Calculated properties

1. Ir2B3 [C2/m]: PBE unit cell dimension a 10.46 Å, unit-cell parameter b 3.139 Å, unit-cell parameter c 6.191 Å, mass per unit volume 13.63 g/cm^3, mean distance to the closest neighbouring atom 2.011 Å, angle between the a and c axes of the conventional cell 90.40 degrees
2. C1 Hf7 N7 Zr1 [P1, No. 1], oxygen replacing nitrogen (site 4 of 7), 1 in 14: r2SCAN unit cell dimension a 3.161 Å, unit-cell parameter b 5.472 Å, unit-cell parameter c 11.35 Å, doped-site bond distance d_avg, averaged over the 6 nearest neighbours 2.330 Å, volumetric strain based on volume per atom 0.038 %
3. antimony pentoxide [C2/c, No. 15], titanium replacing antimony, 1 in 8: r2SCAN unit cell dimension a 12.70 Å, unit-cell parameter b 4.791 Å, unit-cell parameter c 5.449 Å, doped-site bond distance d_avg, averaged over the 6 nearest neighbours 1.997 Å, volumetric strain based on volume per atom -0.226 %
4. rutile hafnium oxide: r2SCAN unit cell dimension a 4.816 Å, unit-cell parameter c 3.206 Å
5. Al2 C4 Ta3 Ti3 [P3m1, No. 156], vanadium replacing titanium (site 1 of 3), 11.1% V: r2SCAN unit cell dimension a 3.091 Å, unit-cell parameter c 18.67 Å, doped-site bond distance d_avg, averaged over the 3 nearest neighbours 2.007 Å, volumetric strain based on volume per atom -0.859 %
6. β-tin silicon, bismuth substitutional, 1 in 32: PBEsol unit cell dimension a 4.784 Å, unit-cell parameter c 2.745 Å, doped-site bond distance d_avg, averaged over the 6 nearest neighbours 2.863 Å, volumetric strain based on volume per atom 4.457 %
7. B1 Ga1 P2 [P3m1, No. 156]: PBEsol unit cell dimension a 3.488 Å, unit-cell parameter c 5.907 Å, mass per unit volume 3.801 g/cm^3, mean distance to the closest neighbouring atom 2.074 Å, shortest nearest-neighbor distance 1.974 Å
8. MnP-type vanadium monosulfide: PBE unit cell dimension a 5.851 Å, unit-cell parameter b 3.216 Å, unit-cell parameter c 5.804 Å, mass per unit volume 5.049 g/cm^3, mean distance to the closest neighbouring atom 2.335 Å, shortest nearest-neighbor distance 2.335 Å [measured: a = 5.854, b = 3.31, c = 5.825 Å (diffraction, on the paper's own axes); VS (hexagonal, P63/mmc): density = 4.89 g/cm³ (theoretical density)]
9. Cd1 Hg2 S2 Sn1 Te2 [P4/mmm, No. 123]: PBEsol unit cell dimension a 4.052 Å, unit-cell parameter c 12.11 Å, mass per unit volume 7.952 g/cm^3, mean distance to the closest neighbouring atom 2.865 Å, mean interatomic distance between tellurium and its 6 nearest neighbouring atoms 2.919 Å, mean interatomic distance between sulfur and its 6 nearest neighbouring atoms 2.919 Å
10. RbReO4 [C2/c], Tc substituting for Re, 1 in 4: PBEsol unit cell dimension a 8.298 Å, unit-cell parameter b 13.01 Å, unit-cell parameter c 5.868 Å, doped-site bond distance d_avg, averaged over the 4 nearest neighbours 1.713 Å, volumetric strain based on volume per atom -0.410 %
11. ThRhAl [P-62m], Zn substituting for Al, 16.7% Zn: r2SCAN unit cell dimension a 7.161 Å, unit-cell parameter c 4.153 Å, doped-site bond distance d_avg, averaged over the 6 nearest neighbours 2.815 Å, volumetric strain based on volume per atom -0.313 %
12. ordered Ba0.5Sr0.5TiO3 [P4mm, No. 99]: PBE unit cell dimension a 3.957 Å, unit-cell parameter c 8.177 Å
13. platinum [Cmcm, No. 63]: PBEsol unit cell dimension a 2.725 Å, unit-cell parameter b 4.725 Å, unit-cell parameter c 4.698 Å, mass per unit volume 21.43 g/cm^3, mean distance to the closest neighbouring atom 2.725 Å, mean interatomic distance between platinum and its 12 nearest neighbouring atoms 2.777 Å [measured: Pt (fcc, Fm-3m): density = 21.44 g/cm³ (298 K)]
14. Hf2CH [R-3m, No. 166]: PBEsol unit cell dimension a 3.280 Å, unit-cell parameter c 15.46 Å, mass per unit volume 12.79 g/cm^3, mean distance to the closest neighbouring atom 2.270 Å, shortest nearest-neighbor distance 2.248 Å
15. Ga5 In1 Te6 [Cm, No. 8]: PBE+D3(BJ) unit cell dimension a 17.42 Å, unit-cell parameter b 4.135 Å, unit-cell parameter c 10.46 Å
16. magnesium metasilicate [C2/m, No. 12]: PBE unit cell dimension a 10.79 Å, unit-cell parameter b 2.829 Å, unit-cell parameter c 6.379 Å, mass per unit volume 3.546 g/cm^3, mean distance to the closest neighbouring atom 1.787 Å, angle between the a and c axes of the conventional cell 105.1 degrees [measured: MgSiO3 (phase not stated): density = 3.19 g/cm³ (monoclinic)]
17. ordered MoS0.5SeTe0.5 [P3m1, No. 156], bromine replacing selenium (site 1 of 2), 1 in 8: PBE+D3(BJ) unit cell dimension a 3.290 Å, unit-cell parameter c 12.83 Å, doped-site bond distance d_avg, averaged over the 3 nearest neighbours 2.580 Å, volumetric strain based on volume per atom -0.277 %
18. C5 Hf8 [R-3m, No. 166]: PBEsol unit cell dimension a 6.507 Å, unit-cell parameter c 15.86 Å, mass per unit volume 12.74 g/cm^3, mean distance to the closest neighbouring atom 2.257 Å, mean interatomic distance between hafnium and its 3 nearest neighbouring atoms 2.261 Å
19. nickel monoaluminide, (110) slab, about 8 Å thick: PBEsol unit cell dimension a 2.863 Å, unit-cell parameter b 4.049 Å, mean distance to the closest neighbouring atom 2.430 Å, vertical distance between the top and bottom atoms 6.217 Å
20. Al2CS [P3m1]: PBE unit cell dimension a 3.458 Å, unit-cell parameter c 6.093 Å, mass per unit volume 2.580 g/cm^3, mean distance to the closest neighbouring atom 2.047 Å, shortest nearest-neighbor distance 1.918 Å
21. Ir1 Si4 Ti3 [Pm, No. 6], bismuth replacing silicon (site 4 of 4), 12.5% Bi: r2SCAN unit cell dimension a 5.021 Å, unit-cell parameter b 3.821 Å, unit-cell parameter c 6.512 Å, doped-site bond distance d_avg, averaged over the 9 nearest neighbours 2.923 Å, volumetric strain based on volume per atom 8.633 %
22. Mo1 Si6 W2 [C222, No. 21]: PBEsol unit cell dimension a 4.576 Å, unit-cell parameter b 7.933 Å, unit-cell parameter c 6.594 Å, mass per unit volume 8.771 g/cm^3, mean distance to the closest neighbouring atom 2.556 Å, shortest nearest-neighbor distance 2.550 Å
23. Ga1 Ti2 [P63/mmc, No. 194]: PBEsol unit cell dimension a 4.479 Å, unit-cell parameter c 5.395 Å, mass per unit volume 5.863 g/cm^3, mean distance to the closest neighbouring atom 2.623 Å, shortest nearest-neighbor distance 2.586 Å [measured: a = 4.51 Å (NiAs type)]
24. B20 cobalt monogermanide [P213, No. 198], arsenic replacing germanium, 1 in 16: PBEsol unit cell dimension a 4.571 Å, doped-site bond distance d_avg, averaged over the 13 nearest neighbours 2.629 Å, volumetric strain based on volume per atom 0.182 %